Computed values

## orthorhombic titanium monoaluminide (Cmcm, no. 63)
PET-OMat-S (machine-learned potential) results
volume: 16.6 Å³/atom

## cubic Ca1 Nb1 O6 Pb1 Zr1 (F-43m, no. 216)
PBEsol results
volume: 13.4 Å³/atom

## tetragonal Al2 Ru1 (I4/mmm, no. 139), at a pressure of 20 GPa
PET-OMat-S (machine-learned potential) results
volume: 12.7 Å³/atom

## WC-type niobium(III) nitride, at a pressure of 3 GPa
MACE-MPA-0 (machine-learned potential) results
volume: 10.8 Å³/atom
measured: NbN (P-6m2) at ambient pressure: volume 10.44 Å³/atom (diffraction)

## orthorhombic K1 Na1 Se1 (Pnma, no. 62)
MACE-MPA-0 (machine-learned potential) results
volume: 28.6 Å³/atom
measured: volume 28.00 Å³/atom (diffraction)

## monoclinic O5 Sn1 W1 (Cc, no. 9), -3% [010] uniaxial strain
PBEsol results
volume: 11.8 Å³/atom

## In2Ga2AlP5 (C2), C2 order
r²SCAN results
volume: 22.4 Å³/atom

## rhombohedral indium gallium zinc oxide (R3m, no. 160)
PBEsol results
volume: 11.7 Å³/atom

## InGaAlAs3 (P3m1)
SevenNet-0 (machine-learned potential) results
volume: 25.6 Å³/atom

## TiMoC (I-4m2), +1% biaxial strain in the (001) plane
PET-OMat-S (machine-learned potential) results
volume: 13.1 Å³/atom

## HfZrCoP (P21/m), -0.75% uniaxial strain along [100]
PBE results
volume: 16.4 Å³/atom

## orthorhombic Co2 Fe2 Ni3 Pd1 (Pmm2, no. 25), (001) in-plane biaxial strain of +2%
PBEsol results
volume: 11.4 Å³/atom

## trigonal Al1 As4 In3 (P3m1, no. 156)
PBEsol results
volume: 26.8 Å³/atom

## Pd3AgCoIn (P3m1)
MACE-MPA-0 (machine-learned potential) results
volume: 16.1 Å³/atom

## Ga5AlNSb5 (Cm)
RPBE results
volume: 27.9 Å³/atom

## InGa3Al2N6 (P3m1)
MACE-MPA-0 (machine-learned potential) results
volume: 12.0 Å³/atom

## monoclinic Hf1 Ni1 Ru2 Si4 (Pm, no. 6)
PBEsol results
volume: 14.1 Å³/atom

## orthorhombic Co1 Ni3 Si8 (Cmmm, no. 65)
PBE results
volume: 13.2 Å³/atom

## orthorhombic barium ferroniobate (Amm2, no. 38), (001) in-plane biaxial strain of +1.6%
PBE results
volume: 14.0 Å³/atom

## tetragonal Al1 La2 O6 Sc1 (I4/m, no. 87), +1% [100] uniaxial strain
MACE-MPA-0 (machine-learned potential) results
volume: 12.3 Å³/atom

## rutile germanium oxide, (001) in-plane biaxial strain of +1.2%
rigid-ion Morse (force field) results
volume: 9.6 Å³/atom
measured: unstrained GeO2 (P42/mnm): volume 9.21 Å³/atom (diffraction)

## AgInBi2 (P-6m2)
MACE-MPA-0 (machine-learned potential) results
volume: 29.5 Å³/atom

## trigonal Cu2 Ga1 O4 Sc1 (P-3m1, no. 164)
LDA+U results
volume: 11.5 Å³/atom

## fluorite-type cobalt disilicide (Fm-3m, no. 225), (001) in-plane biaxial strain of +1.6%
r²SCAN results
volume: 12.7 Å³/atom
measured: unstrained CoSi2 (Fm-3m): volume 12.87 Å³/atom (diffraction)

## trigonal C1 Ge1 Si2 (P3m1, no. 156)
PBEsol results
volume: 15.3 Å³/atom

## monoclinic Hf1 N6 Zr5 (C2/m, no. 12), +0.5% [001] uniaxial strain
PBE results
volume: 12.0 Å³/atom

## 1T-platinum(IV) selenide
vdW-DF-C09 results
volume: 20.5 Å³/atom
measured: volume 20.18 Å³/atom (diffraction)

## monoclinic Bi1 Sb1 Se3 (Cm, no. 8)
PBE+D3(BJ) results
volume: 26.7 Å³/atom

## hexagonal Cu1 Ni1 (P-6m2, no. 187)
PBE results
volume: 11.4 Å³/atom

## alpha-Sr2VO4
PBEsol results
volume: 12.9 Å³/atom
measured: volume 13.22 Å³/atom (diffraction)

## LaYSc2O6 (I-42m)
MACE-MPA-0 (machine-learned potential) results
volume: 13.0 Å³/atom

## 2H-aluminium nitride, (11-20) in-plane biaxial strain of -1.5%
rSCAN results
volume: 10.1 Å³/atom
measured: unstrained AlN (P63mc): volume 10.43 Å³/atom (diffraction)